Calculated properties

## tetragonal CrCo₂Zn₂ intermetallic (I4/mmm, #139), neutral vacant chromium site, calculated in a cell of 25 atoms
r²SCAN results
density of states within about 0.4 eV of the Fermi energy: 0.766 states/eV per atom

## hexagonal GeInN₂Ti₄ (P6̄m2, #187)
HSE06 results
density of states within about 0.4 eV of the Fermi energy: 0.414 states/eV per atom

## AuCu3-type UPb3 (Pm-3m)
LDA results
remark: not the ground state
density of states within about 0.4 eV of the Fermi energy: 2.075 states/eV per atom
degree of spin polarisation around E_F: 61.72 %
largest on-site spin moment: 2.180 μ_B
lab value: ordered moment = 1.7 μB (polycrystal, for U, 4.2 K, powder neutron diffraction)

## W (Im-3m), Pd substituting for W, 1 in 32
r²SCAN results
density of states within about 0.4 eV of the Fermi energy: 0.478 states/eV per atom

## monoclinic Mg₄Zr₈In₁₉Pb intermetallic (Cm, #8)
r²SCAN results
density of states within about 0.4 eV of the Fermi energy: 0.429 states/eV per atom

## rhombohedral Co₇Cu intermetallic (R3̄m, #166), gallium-on-cobalt substitution (site 4 of 4), 14.3% Ga substitution
r2SCAN+rVV10 results
density of states within about 0.4 eV of the Fermi energy: 0.655 states/eV per atom
degree of spin polarisation around E_F: -59.18 %
net magnetic moment of the simulation cell (spin only): 11.04 μ_B
largest on-site spin moment: 1.986 μ_B

## Sc4ZrPd5 (P4/mmm), Mg substituting for Sc (site 2 of 2), 5% Mg
r²SCAN results
density of states within about 0.4 eV of the Fermi energy: 0.734 states/eV per atom

## monoclinic thallium telluride (TlTe) (C2/c, #15)
r²SCAN results
remark: doubtful
density of states within about 0.4 eV of the Fermi energy: 0.304 states/eV per atom

## tetragonal FePt₂Ga intermetallic (I4/mmm, #139)
SOGGA results
density of states within about 0.4 eV of the Fermi energy: 0.802 states/eV per atom
degree of spin polarisation around E_F: -68.29 %
largest on-site spin moment: 2.926 μ_B

## B2 RuTi, yttrium-on-ruthenium substitution, site fraction 1/16
GGA-PBEsol results
density of states within about 0.4 eV of the Fermi energy: 0.495 states/eV per atom

## La4Pd2Ag5 (P2/m)
vdW-DF-cx results
density of states within about 0.4 eV of the Fermi energy: 0.697 states/eV per atom

## tetragonal Mo₂RhPt intermetallic (P4/mmm, #123), neutral rhodium on the molybdenum site, calculated in a cell of 32 atoms
HSE06 results
density of states within about 0.4 eV of the Fermi energy: 0.534 states/eV per atom

## Nb3Mo3SnGe (R3), neutral Ge-on-Mo antisite, 32-atom cell
r2SCAN+SOC results
density of states within about 0.4 eV of the Fermi energy: 0.527 states/eV per atom

## cubic Cu₇Zn intermetallic (Fm3̄m, #225), gold-on-zinc substitution, site fraction 1/4
GGA-PBEsol results
density of states within about 0.4 eV of the Fermi energy: 0.293 states/eV per atom

## monoclinic BaGaO₈P₂ (C2/m, #12)
GGA-PBEsol results
remark: doubtful: the average over energy may be far from the value at the Fermi level itself, and can even change the other way
density of states within about 0.4 eV of the Fermi energy: 0.680 states/eV per atom

## Y3InO (P63/mmc), S substituting for O, 1 in 6
HSE06 results
density of states within about 0.4 eV of the Fermi energy: 0.737 states/eV per atom